First-principles data

Compound & Symmetry & System & experiment & Theory & Remark & Result \\
\hline
InSbS$_{3}$ & Pmn2$_{1}$, #31 & - & - & DSH & - & theoretical smallest direct gap 1.577 eV \\
B1 CdSe & - & - & CdSe (P63mc): Poisson's ratio = 0.37, longitudinal speed of sound = 3.57 km/s (single crystal, low temperature, resonant Brillouin scattering), Debye temperature = 181 K; CdSe (hexagonal, class 6mm, P63mc): transverse speed of sound = 1540 m/s (piezoelectrically stiffened shear mode v4D) & PBEsol & - & elastic constant C44 25.24 GPa; Poisson's ratio (Hill average) 0.315; longitudinal speed of sound in a polycrystal 3.970 km/s; transverse speed of sound in a polycrystal 2.063 km/s; elastic Debye temperature 244.0 K \\
intermetallic Pd$_{3}$Cd & Pm$\bar{3}$m, #221 & - & - & PBEsol & doubtful & mean Fermi velocity 3.371 10⁵ m/s \\
Cd$_{2}$STe & P3m1, #156 & - & - & LDA & - & volume 28 Å³ per atom \\
Mg4Rh3Ir & R-3m & - & - & revTPSS & - & formation energy -0.3 eV per atom \\
Nb4As3P & C2 & - & - & HSE06 & - & theoretical band gap 0.0 eV \\
zinc blende ZnTe & - & [110], [001] shear strain component = +1.5% & unstrained ZnTe (zincblende, F-43m): static permittivity = 10.1 (single crystal, clamped) & PBEsol & doubtful & static dielectric constant 12 \\
intermetallic Mg$_{4}$RhAg & P4/mmm, #123 & - & - & AM05 & without LO-TO splitting & highest zone-center phonon 348 cm⁻¹ \\
Au$_{3}$CuCl$_{4}$ (gold copper chloride) & I$\bar{4}$2m, #121 & - & - & PET-OMat-S (machine-learned potential) & - & lowest optical phonon at the zone centre (negative if imaginary) -80.46 cm⁻¹ \\
ZrSi$_{2}$C$_{3}$ & Imm2, #44 & -1.2% isotropic strain within the (100) plane & - & PBEsol & - & volume 12 Å³ per atom \\
beta′-TiCu$_{4}$ & - & - & TiCu4 (Pnma): formation enthalpy = -27.65 kJ/mol (calorimetry) & PBEsol & - & formation energy -0.1 eV per atom \\
CoAu5 & Cmmm & - & - & PBEsol & not the ground state & volume 16 Å³ per atom \\
intermetallic HfZrRuZn & I4/mmm, #139 & - & - & PBEsol & - & lowest optical phonon at the zone centre (negative if imaginary) 93.49 cm⁻¹ \\
ScTe (scandium telluride) & P6$_{3}$/mmc, #194 & +1.6% isotropic strain within the (0001) plane & - & HSE06 & without LO-TO splitting & highest zone-center phonon 220 cm⁻¹ \\
Mn & R$\bar{3}$m, #166 & -2% isotropic strain within the (0001) plane & unstrained Mn (β, P4132): band gap = 0 eV (metallic, no gap) & LDA & - & theoretical band gap 0.0 eV \\
β-As2Te3 & R-3m & -1.6% biaxial strain in the (0001) plane & - & PET-OMAD-S+D3(BJ) (machine-learned potential) & - & energy relative to the unstrained cell 2.427 meV/atom; mean in-plane stress, positive in tension -0.927 GPa \\